A 2D sheet of WSeTe was studied in HSE06@PBE, where its calculated E_g (direct) equals 2.098 eV.

Measurements on FeNiGe (P63/mmc) find a = 4.02, c = 5.08 Å (powder XRD). Within PBE, FeNiGe [P63/mmc, No. 194] is found to have a cell parameter a of 4.081 Å, a cell length c of 5.103 Å, a density of 8.444 g/cm3, a mean nearest-neighbour distance of 2.421 Å and an average distance between Fe and its 14 nearest neighbours of 2.661 Å.

Within MACE-MPA-0 (machine-learned potential), K2SeBr3Cl3 [R3m] (1 + 1 superlattice) is found to have a largest normal-mode wavenumber at the simulation cell's Brillouin-zone center of 243.2 cm⁻¹.

A 2D sheet of SbGaSe2S (two layers, turned 180°, Se over S) was studied in HSEsol, where its calculated E_g (direct) equals 1.544 eV.

Experiment gives HfN (Fm-3m) a Poisson's ratio of 0.28 (sound velocity) and a Debye temperature of 291 K (NaCl type, 298 K, diffraction, X-ray Debye-Waller factors). Within PBE, rock-salt HfN [Fm-3m] is found to have a ν_H of 0.255, a polycrystalline longitudinal elastic wave velocity v_l of 5.887 km s⁻¹, a transverse acoustic velocity v_T in polycrystalline form of 3.374 km s⁻¹ and a Debye characteristic temperature from elastic data of 490.8 K.

Within LDA, a 2D sheet of GeSb2S4 (two layers, parallel, S over S) (remark: doubtful) is found to have a WF of 4.89 eV.

Within r2SCAN+D3(BJ), ordered Si0.5Ge0.5S2 [Pccm, No. 49] (1 + 1 superlattice) is found to have an enthalpy of formation of -0.63 eV per atom.

Within PBE+D3(BJ), a 2D sheet of Y2Te2Se (two layers, turned 180°, Te over Te) is found to have an ionization energy of 5.67 eV.